DFT results

Crystal, Space group, Case, Theory, Remark, top zone-centre optical mode [cm^-1], measured
La4Ni2Zn2BC, I4/mmm, -, r2SCAN, without LO-TO splitting, 761, -
Ba2Hg, I4/mmm, -, PBEsol, without LO-TO splitting, 86, -
MnIrTe, F-43m, -, r2SCAN, without LO-TO splitting, 186, -
Zr5Ta, P-62m, cell parameters taken from Ti5Ta, r2SCAN, without LO-TO splitting, 281, -
HfPdGe, P6_3mc, -, PBEsol, without LO-TO splitting, 232, -
TiNiCuAl, F-43m, -, HSE12s, without LO-TO splitting, 311, -
HgIn4As4Te, R3m, -, r2SCAN, without LO-TO splitting, 219, -
Cd4HgZnTe6, P3m1, -, r2SCAN, without LO-TO splitting, 180, -
TiNbWN3, Cm, -, PET-OMAD-S (machine-learned potential), without LO-TO splitting, 634, -
Ti2Nb, Cmcm, -, MACE-MPA-0 (machine-learned potential), without LO-TO splitting, 215, -
Ti3In, I4/mmm, +2% uniaxial deformation along [001], LDA, without LO-TO splitting, 272, -
L12 TiIr3, Pm-3m, -, r2SCAN, without LO-TO splitting, 211, -
Ga3N2As, P3m1, "ε_biax = +2% in the (10-10) plane, all other strains zero", PET-MAD-S 1.6 (machine-learned potential), without LO-TO splitting, 644, -
In5N2P2As, Imm2, -, PBEsol, without LO-TO splitting, 473, -
2H-tin disulfide, P-3m1, -, PET-OMAD-S+D3(BJ) (machine-learned potential), doubtful: it relaxed to a cell whose proportions differ from the given one's by over 8%; without LO-TO splitting, 334, "highest zone-centre phonon 339 cm⁻¹ (single crystal, room-temperature far-infrared reflectivity)"
AuFe2Zn, P4/mmm, -, PET-OMat-S (machine-learned potential), without LO-TO splitting, 231, -
ZrGa2, P6/mmm, "+3% shear, axes [0001] and [11-20]", PBEsol, without LO-TO splitting, 300, -
WSiC2, P6_3mc, -, SevenNet-l3i5 (machine-learned potential), without LO-TO splitting, 857, -
anatase titanium dioxide, -, -, r2SCAN+D3(BJ)-ATM, without LO-TO splitting, 635, "highest zone-centre phonon 639 cm⁻¹ (anatase, powder, Raman)"
Sn4Se3Te, R-3m, +0.75% biaxial strain in the (0001) plane, PBEsol, without LO-TO splitting, 155, -
Heusler Co2MnGa, -, +3% uniaxial deformation along [111], PET-OMat-S (machine-learned potential), without LO-TO splitting, 260, "Co2MnGa (Fm-3m): highest zone-centre phonon 260 cm⁻¹ (film, room-temperature infrared reflectance and transmittance)"
palladium diselenide (PdSe2), P2_1/c, under an applied pressure of 3 GPa, WC, without LO-TO splitting, 228, "PdSe2 (orthorhombic puckered pentagonal layered, Pbca) at ambient pressure: highest zone-centre phonon 271.5 cm⁻¹ (300 K, Raman)"
Zn2Sn2As3Sb, C2, -, MACE-MPA-0 (machine-learned potential), without LO-TO splitting, 226, -
PbSi4C2Ge3, Imm2, -, r2SCAN, without LO-TO splitting, 852, -
WFeIrRh, I-4m2, -, r2SCAN, without LO-TO splitting, 244, -
Na2Ga2OSe3, C2, -, SevenNet-0 (machine-learned potential), without LO-TO splitting, 564, -
BaLaCuO4, I4mm, -, PBEsol, without LO-TO splitting, 566, -
indium monosulfide (InS), Fmm2, -, PBEsol+D3(BJ), without LO-TO splitting, 301, "InS (Pnnm): highest zone-centre phonon 317.6 cm⁻¹ (single crystal, 300 K, Raman scattering)"
TiTaMoAl, Pmmm, -, HSE06, without LO-TO splitting, 372, -
CaLa2Zn3, P4/mmm, -, PBEsol, without LO-TO splitting, 170, -
Mo2PtNi, Pmmm, -, PBEsol, without LO-TO splitting, 258, -
Pb4CdSTe4, R-3m, under an applied pressure of 8 GPa, LDA, without LO-TO splitting, 219, -